Calculated properties

tetragonal ordered Hf0.5Zr0.5Ge0.5Si0.5O4 in I-4 by PW91 (remark: doubtful: it includes the strain energy of another functional's geometry) -> Hf2GeSiO8–Zr2GeSiO8 mixing energy (I-4 endmembers as reference) -0.097 meV atom⁻¹
nickel germanide (NiGe), slab model of the (001) surface, about 12 Å thick, with Si for the outermost Ge by DFT-PBEsol -> average DOS within approximately ±0.2 eV of the Fermi level 0.427 states/eV per atom
zinc-blende gallium nitride in F-43m by DFT (LDA) -> theoretical minimum direct band gap 1.939 eV; vs experiment: band gap = 3.3 eV (zincblende, 0 K, direct)
orthorhombic CdHgPI in Pmm2 by DFT (LDA) -> theoretical max. energy gap near E_F 0.970 eV, theoretical E_LUMO − E_HOMO 0.970 eV
Nb2CN in P3m1, (11-20) surface, 4.9 Å film by DFT-r2SCAN (remark: doubtful: it includes the strain energy of another functional's geometry) -> surface energy 1.5 J/m²
alpha-Si3N4 in P31c, C substituting for N (site 2 of 4), 1 in 16 by SCAN (remark: doubtful: it includes the strain energy of another functional's geometry) -> substitutional energy 3.5 eV
Fe3Ge in Pm-3m, (111) surface, 4.1 Å film by DFT-PBEsol -> surface energy 1.9 J/m²
monoclinic Be2Zn3Se2Te3 in Cm, point defect Te_Se⁰ (next to 4 Be), 30-atom cell by WC -> theoretical max. energy gap near E_F 0.804 eV, theoretical E_LUMO − E_HOMO 0.804 eV
monoclinic NbWSi4 in C2/m by PET-OMAD-S (machine-learned potential) (remark: without LO-TO splitting) -> highest optical phonon frequency at Γ 381 cm-1
rhombohedral Bi2Se3 in R-3m, sheet, 2 layers by DFT-HSE06 -> theoretical electronic band gap 0.9 eV; vs experiment: Bi2Se3 (tetradymite-type, 6 quintuple layers, R-3m): optical gap = 0.5 eV (few layers, film, 6 layers, optical absorption)
monoclinic CoAgCu in P21/m by DFT-PBE -> lattice parameter along the a axis 4.748 Å, lattice parameter b 2.692 Å, c-axis length 6.474 Å, ρ 9.246 g/cm^3, mean nearest-neighbour (NN) spacing 2.521 Å, conventional unit-cell parameter β 90.30 °
monoclinic ordered Ta0.75Nb0.25N in C2 by PET-OMAD-S (machine-learned potential) -> average volume per atom 11 Å³ per atom
orthorhombic ordered NbAs0.5P0.5 in Imm2 by PET-OMat-S (machine-learned potential) -> VRH shear modulus G 95.45 GPa, Hill-averaged Young's modulus 241.6 GPa
rhombohedral HfNb2VC4(11-20) in R3m, 6.3 Å film by DFT-PBEsol -> WF 4.0 eV
TiV2TaSi4 in Pmm2 by DFT-r2SCAN -> average DOS within approximately ±0.4 eV of the Fermi level 0.547 states/eV per atom
trigonal TaMoSe2Te2 in P3m1 by rev-vdW-DF2 -> lattice parameter along the a axis 3.489 Å, c-axis length 13.51 Å
tetragonal CZTSe (Cu2ZnSnSe4) in I-42m, point defect I_Se, 1 in 20 by DFT-PBE -> lattice parameter along the a axis 5.812 Å, c-axis length 11.57 Å, average distance from the dopant site to its 4 nearest neighbors 2.836 Å, volumetric strain based on volume per atom 1.910 %
rhombohedral BaGe3 in R-3m by DFT-PBE -> theoretical electronic band gap 0.0 eV; vs experiment: BaGe3 (phase not stated): band gap = 0 eV (a metal, no gap)
orthorhombic CdInGaS4 in Ama2 by r2SCAN+D3(BJ) -> electron effective mass 0.23 mₑ
low cristobalite (silica), point defect Sb_Si, 12.5% Sb by DFT-r2SCAN -> net magnetic moment of the simulation cell (spin only) 1 Bohr magnetons, largest single-site spin moment (m_max) 0.225 Bohr magnetons
Pb3Si2C3, As substituting for Pb (next to 1 C) in a sheet, 16.7% As by DFT-r2SCAN (remark: doubtful) -> WF 4.0 eV
In2Ga2AlAs5 in R3m by DFT-PBE -> heat of formation -0.3 eV per atom
ZrTiSi2 in Pmn21 by DFT-PBE -> average DOS within approximately ±0.2 eV of the Fermi level 0.309 states/eV per atom
cubic YSn3(111) in Pm-3m, 10.6 Å film by r2SCAN+rVV10 (remark: doubtful: it includes the strain energy of another functional's geometry) -> surface energy 0.6 J/m²
rhombohedral Zr2CO in R-3m by SevenNet-0 (machine-learned potential) -> minimum optical phonon frequency ω_min at the Γ point (imaginary modes negative) 146.9 cm-1
Sn3Ge4Si3 in R3m, neutral Sn-on-Si antisite (next to 4 Sn), 30-atom cell by DFT-PBEsol -> theoretical E_LUMO − E_HOMO 0.000 eV
cubic platinum (Pt) in Fm-3m by DFT-PBE (remark: doubtful) -> average DOS within approximately ±0.4 eV of the Fermi level 1.483 states/eV per atom
tetragonal Mg3H2Cl4(100) in I4/mmm, 7.3 Å film by HSE06@PBE -> theoretical electronic band gap 5.7 eV
monoclinic ordered Hf0.5Zr0.5O2 in Pc, point defect V_Zr⁰, 24-atom cell, from the pure elements by TPSS (remark: doubtful: it includes the strain energy of another functional's geometry) -> ΔE_f 16.6 eV
B2 cobalt aluminide(110) in Pm-3m, 9.9 Å film by DFT-PBEsol -> WF 5.0 eV
tetragonal tin disulfide (SnS2) in I-42d, (110)-oriented surface, 13.0 Å film by DFT-PBE -> theoretical electronic band gap 1.5 eV; vs experiment: bulk SnS2 (hexagonal, P-3m1): band gap = 2.22 eV (300 K)
monoclinic TaAsO in P21/c by DFT-r2SCAN -> minimum nearest-neighbour distance 1.979 Å